Simulation summary

With DFT (PBEsol), we obtain for B₆MoTa₂ (R3̄m) a D(E) averaged from about 0.4 eV below to about 0.4 eV above EF of 0.387 states/eV per atom, an arithmetic mean of the Voigt and Reuss shear moduli of 194.2 GPa, an aggregate Young's modulus Y (VRH) of 483.8 GPa, a highest Gamma-point phonon wavenumber of the calculated cell of 849.4 cm-1, a νH of 0.245 and a polycrystalline P-wave velocity of 7.291 km s⁻¹. Calculations on GeHfS (P4/nmm) with DFT (LDA) (remark: doubtful) yield a D(E) averaged from about 0.4 eV below to about 0.4 eV above EF of 0.122 states/eV per atom. With DFT (PBEsol), we obtain for orthorhombic B₂Ru a D(E) averaged from about 0.4 eV below to about 0.4 eV above EF of 0.240 states/eV per atom, a ħω_p (directional average) of 3.607 eV and a direction-averaged resistivity scaling figure of merit (ρ0λ) of 19.02 10⁻¹⁶ Ω m². With DFT (r2SCAN), we obtain for ThCr2Si2-type Co₂ScSi₂ a D(E) averaged from about 0.4 eV below to about 0.4 eV above EF of 0.458 states/eV per atom. With DFT (r2SCAN), we obtain for Li (Fm-3m) a D(E) averaged from about 0.4 eV below to about 0.4 eV above EF of 0.455 states/eV per atom, an arithmetic mean of the Voigt and Reuss shear moduli of 5.34 GPa, an aggregate Young's modulus Y (VRH) of 14.10 GPa, an elastic stiffness constant C11 of 15.39 GPa, an elastic stiffness constant C12 of 11.97 GPa and an elastic stiffness constant C44 of 10.89 GPa. In experiments on Li (bcc, Im-3m), the shear modulus is 4.3 GPa and the Young's modulus is 11.7 GPa. Calculations on As₂Fe₂Sr (Fmmm) with DFT (PBEsol) yield a D(E) averaged from about 0.4 eV below to about 0.4 eV above EF of 0.741 states/eV per atom, an arithmetic mean of the Voigt and Reuss shear moduli of 47.75 GPa, an aggregate Young's modulus Y (VRH) of 120.2 GPa, a νH of 0.259, a polycrystalline P-wave velocity of 4.684 km s⁻¹ and a speed of sound (shear waves, polycrystal) of 2.674 km s⁻¹. Calculations on D022 Al₃Nb (I4/mmm) with DFT (r2SCAN) yield a D(E) averaged from about 0.4 eV below to about 0.4 eV above EF of 0.129 states/eV per atom. Calculations on rock-salt TiN (Fm-3m) with PBEsol+SOC yield a D(E) averaged from about 0.4 eV below to about 0.4 eV above EF of 0.414 states/eV per atom. Calculations on D022 Al₃Ta with DFT (PBEsol) yield a D(E) averaged from about 0.4 eV below to about 0.4 eV above EF of 0.188 states/eV per atom, an arithmetic mean of the Voigt and Reuss shear moduli of 109.4 GPa, an aggregate Young's modulus Y (VRH) of 260.2 GPa, an elastic stiffness constant C11 of 259.9 GPa, an elastic stiffness constant C12 of 103.4 GPa and an elastic stiffness constant C13 of 59.22 GPa. Calculations on Rh (Fm-3m) with DFT (PBE) yield a D(E) averaged from about 0.4 eV below to about 0.4 eV above EF of 1.478 states/eV per atom, an arithmetic mean of the Voigt and Reuss shear moduli of 149.1 GPa, an aggregate Young's modulus Y (VRH) of 373.8 GPa, an elastic stiffness constant C11 of 405.2 GPa, an elastic stiffness constant C12 of 177.4 GPa and an elastic stiffness constant C44 of 178.4 GPa. Experiment gives it a shear modulus of 147 GPa (fcc), a Young's modulus of 379 GPa (fcc, 293 K), a C11 of 413 GPa (single crystal), a C12 of 193.5 GPa (single crystal, 300 K) and a C44 of 184.1 GPa (single crystal, 300 K). Calculations on TiIn2 (P4/mmm) with DFT (PBEsol) yield a D(E) averaged from about 0.4 eV below to about 0.4 eV above EF of 0.851 states/eV per atom, a near-EF spin polarization of 1.70 % and a highest spin magnetic moment among all atomic sites of 0.372 μ_B. With DFT (r2SCAN), we obtain for B₆Mo₂Nb (R3̄m) a D(E) averaged from about 0.4 eV below to about 0.4 eV above EF of 0.353 states/eV per atom and an enthalpy of mixing ΔH_mix from the P6/mmm end members NbB₂ and MoB₂ of -15.44 meV per atom. Calculations on Ag₃Al (Pm3̄m) with DFT (PBEsol) (remark: doubtful) yield a D(E) averaged from about 0.4 eV below to about 0.4 eV above EF of 0.293 states/eV per atom, an arithmetic mean of the Voigt and Reuss shear moduli of 33.65 GPa, an aggregate Young's modulus Y (VRH) of 92.29 GPa, a νH of 0.371, a polycrystalline P-wave velocity of 4.277 km s⁻¹ and a speed of sound (shear waves, polycrystal) of 1.936 km s⁻¹. With DFT (PBE), we obtain for HfNbC2 (P4/mmm) a D(E) averaged from about 0.4 eV below to about 0.4 eV above EF of 0.297 states/eV per atom. With DFT (r2SCAN), we obtain for N₂ScTi (P4/mmm) (1 + 1 superlattice) a D(E) averaged from about 0.4 eV below to about 0.4 eV above EF of 0.281 states/eV per atom. Calculations on beta-AlNi with SCAN yield a D(E) averaged from about 0.4 eV below to about 0.4 eV above EF of 0.423 states/eV per atom. With DFT (PBEsol), we obtain for rocksalt ScSe (Fm3̄m) a D(E) averaged from about 0.4 eV below to about 0.4 eV above EF of 0.579 states/eV per atom. Calculations on L12 ScAl3 (Pm-3m) with MS2 yield a D(E) averaged from about 0.4 eV below to about 0.4 eV above EF of 0.311 states/eV per atom. With PBE+D4, we obtain for LiAg (R-3m) a D(E) averaged from about 0.4 eV below to about 0.4 eV above EF of 0.278 states/eV per atom. With DFT (r2SCAN), we obtain for B₄MgSc (Pmmm) a D(E) averaged from about 0.4 eV below to about 0.4 eV above EF of 0.183 states/eV per atom. With DFT (PBEsol), we obtain for Ir₃V (Pm3̄m) a D(E) averaged from about 0.4 eV below to about 0.4 eV above EF of 0.661 states/eV per atom, an arithmetic mean of the Voigt and Reuss shear moduli of 238.0 GPa, an aggregate Young's modulus Y (VRH) of 584.2 GPa, an elastic stiffness constant C11 of 595.5 GPa, an elastic stiffness constant C12 of 237.7 GPa and an elastic stiffness constant C44 of 288.2 GPa. With DFT (PBE), we obtain for RhS2 (Pa-3) a D(E) averaged from about 0.4 eV below to about 0.4 eV above EF of 0.702 states/eV per atom. Calculations on LaPb₃ (Pm3̄m) with DFT (r2SCAN) yield a D(E) averaged from about 0.4 eV below to about 0.4 eV above EF of 0.581 states/eV per atom. With MS2, we obtain for H₄NbTi (P4/mmm) a D(E) averaged from about 0.4 eV below to about 0.4 eV above EF of 0.405 states/eV per atom and an enthalpy of mixing ΔH_mix from the Fm3̄m end members TiH₂ and NbH₂ of 0.724 meV per atom. With DFT (r2SCAN), we obtain for AlB2-type B₂Mg (P6/mmm) a D(E) averaged from about 0.4 eV below to about 0.4 eV above EF of 0.214 states/eV per atom. Calculations on rocksalt HfN (Fm3̄m) with DFT (PBEsol) yield a D(E) averaged from about 0.4 eV below to about 0.4 eV above EF of 0.296 states/eV per atom, a ħω_p (directional average) of 9.318 eV and a direction-averaged resistivity scaling figure of merit (ρ0λ) of 6.507 10⁻¹⁶ Ω m². When HfN (Fm-3m) is measured, the plasma energy is 7.3 eV (film, 295 K, Drude-Lorentz fit to published optical spectra). With DFT (PBEsol), we obtain for B2 BeNi (remark: doubtful: the average over energy may be far from the value at the Fermi level itself, and can even change the other way) a D(E) averaged from about 0.4 eV below to about 0.4 eV above EF of 0.384 states/eV per atom. Calculations on L12 Pd3Pt (Pm-3m) with DFT (r2SCAN) (remark: doubtful) yield a D(E) averaged from about 0.4 eV below to about 0.4 eV above EF of 1.461 states/eV per atom. Calculations on rocksalt CHf with DFT (LDA) yield a D(E) averaged from about 0.4 eV below to about 0.4 eV above EF of 0.151 states/eV per atom. With DFT (PBEsol), we obtain for TaW₃ (Fm3̄m) a D(E) averaged from about 0.4 eV below to about 0.4 eV above EF of 0.403 states/eV per atom, an arithmetic mean of the Voigt and Reuss shear moduli of 131.9 GPa, an aggregate Young's modulus Y (VRH) of 344.8 GPa, a highest Gamma-point phonon wavenumber of the calculated cell of 204.9 cm-1, a ΔE_mix vs. Im3̄m W and Im3̄m Ta of -90.86 meV per atom and a νH of 0.307. Calculations on NbV (Pm3̄m) with AM05 yield a D(E) averaged from about 0.4 eV below to about 0.4 eV above EF of 1.543 states/eV per atom. Calculations on C14 Mg₂Sr with revTPSS yield a D(E) averaged from about 0.4 eV below to about 0.4 eV above EF of 0.730 states/eV per atom.